Calculated properties

| compound | symmetry | method | volume [Å^3/atom] | measured |
|---|---|---|---|---|
| RbAlF4 | Pmmn | DFT (r2SCAN) | 14 | volume = 13.51 Å³/atom (diffraction) |